First-principles data

rev-vdW-DF2 predicts that Zr3PtS8 (P-3m1) has a calculated band gap of 0.48 eV.
rev-vdW-DF2 gives SnH4 (C2/c) a calculated band gap of 4.77 eV.
HSE06 predicts that gallium(II) sulfide (GaS) (#58) (relaxed from P21/c) has a calculated band gap of 3.05 eV. Measurements on GaS (beta polytype, hexagonal, P63/mmc) find a band gap of 2.53 eV (300 K, photomodulated reflectance).
HSE06 predicts that ordered SnZn₀.₅Cd₀.₅Te₂ (#156) (+2% biaxial strain parallel to (0001), zero out-of-plane strain) has a calculated band gap of 0.65 eV.
LDA predicts that t-hafnia ([001]–[110] shear strain: +4.5%) has a calculated band gap of 4.47 eV. In the lab, unstrained HfO2 (monoclinic, P21/c) shows a band gap of 5.54 eV (single crystal, optical measurement quoted from earlier work).
LDA gives AsS2 (P-3m1) a calculated band gap of 0.00 eV.
PBEsol predicts that ordered Hf₀.₅Zr₀.₅SnS₄ (#12) has a calculated band gap of 0.33 eV.
evGW@r²SCAN gives NbVO₅ (#129) (+1% uniaxial strain parallel to [001]) a calculated band gap of 4.08 eV.
HSE06 gives NbPtGe (Pnma) a calculated band gap of 0.00 eV. As measured, NbPtGe (Pnma) has a band gap of 0 eV (metallic, no gap).
DD-r²SCANH gives Lu₈O₈H₇F (#160) (at 15 GPa) a calculated band gap of 5.17 eV.
LDA gives YReNi₄ (#216) (at the lattice parameters of YMnNi₄) a calculated band gap of 0.00 eV.
GW (G0W0@r²SCAN) gives ferrous pyrophosphate (Fe₂P₂O₇) (#12) (+0.5% uniaxial strain parallel to [010]) (remark: doubtful: this method may have relaxed the cell to another structure than the given one) a calculated band gap of 2.67 eV.